Calculated properties

YInN2 [Cmmm] by PET-OMat-S (machine-learned potential) -> bulk modulus B<sub>0</sub> 150 GPa
rhombohedral KNbO<sub>3</sub>, at 4 GPa by PW91 -> cell volume per atom 12.9 Å³/atom [measured: KNbO3 (P4mm) at ambient pressure: volume 12.98 Å³/atom (diffraction)]
ordered Ta<sub>0.5</sub>Nb<sub>0.5</sub>Mo [P2/m], +3.6% uniaxial strain along [100] by DFT-PBEsol (remark: doubtful) -> E<sub>strained</sub> − E<sub>unstrained</sub> 8.998 meV atom⁻¹
FeI<sub>2</sub>, two-dimensional crystal, -1.2% biaxial strain in its plane by HSE03 -> largest on-site spin moment 3.572 Bohr magnetons